Computed values

When neutral Vac<sub>Mo</sub> in MoWO<sub>6</sub> (P4mm) (relative to the pure elements, supercell of 32 atoms) is calculated with optB88-vdW (remark: doubtful: it includes the strain energy of another functional's geometry), the ΔE<sub>f</sub> is 15.81 eV.

We ran r2SCAN on orthorhombic SnAg<sub>3</sub> and found that its DOS near E<sub>F</sub> (about ±0.2 eV) is 0.256 states/eV per atom.

We ran r2SCAN on Al<sub>2</sub>Ga<sub>5</sub>In<sub>3</sub>Sb<sub>10</sub> (Pm) and found that its average distance between Ga and its 4 nearest neighbours is 2.672 Å and its average distance between In and its 4 nearest neighbours is 2.805 Å.

We ran PBE on the (11-20) facet of AlInPAs (R3m) (10.3 Å thin film) and found that its surface energy σ is 0.52 J/m2.

We ran r2SCAN+D4 on a sheet of Bi2Sb2Se3Te3 (C2/m) (1 layer) (remark: doubtful: it includes the strain energy of another functional's geometry) and found that its cleavage energy is 0.22 J/m2.

Experiment gives unstrained FeBr3 (R-3) an ordered moment of 4.9 μB (single crystal, for Fe, 4.8 K, single-crystal neutron diffraction). When FeBr<sub>3</sub> (R-3) (ε<sub>biaxial</sub> = -2.4%, strain plane (0001)) is calculated with HSE06, the calculated max. energy gap near E<sub>F</sub> is 2.262 eV, the calculated gap between the highest occupied and lowest unoccupied levels is 2.262 eV and the largest local magnetic moment (spin contribution) is 3.998 μB.

We ran HSE06+D3(BJ)-ATM on a neutral K vacancy (site 1 of 3) in K6Si2O7 (P21/c) (30-atom cell) and found that its calculated max. energy gap near E<sub>F</sub> is 4.883 eV, its calculated gap between the highest occupied and lowest unoccupied levels is 0.000 eV, its net spin magnetic moment per cell is 1 μB and its largest local magnetic moment (spin contribution) is 0.130 μB.

We ran LDA on the (010) facet of NiCoFe (Imm2) (3.5 Å thin film) (remark: doubtful) and found that its magnetic moment is 1.72 μ_B/atom.

When a (010) film of RuWO<sub>4</sub> (~14 Å slab cut parallel to {110} of the tetragonal parent structure, with S occupying the outermost O sites) is calculated with PBEsol (remark: doubtful), the work function is 5.02 eV.

We ran r2SCAN on neutral Vac<sub>Cr</sub> in Cr<sub>2</sub>MgO<sub>4</sub> (I4<sub>1</sub>/amd) (simulation box of 28 atoms) and found that its mean radial shift ⟨Δr⟩ of the defect's first neighbours (negative if inward) is 0.175 Å and its maximum host-atom displacement is 0.251 Å.

We ran r2SCAN on SnZnCdGeO<sub>6</sub> (R3) and found that its formation energy is -1.67 eV per atom.

We ran PBE on the (110) facet of TiHfN<sub>2</sub> (P4/mmm) (4.4 Å thin film) and found that its DOS near E<sub>F</sub> (about ±0.2 eV) is 0.520 states/eV per atom.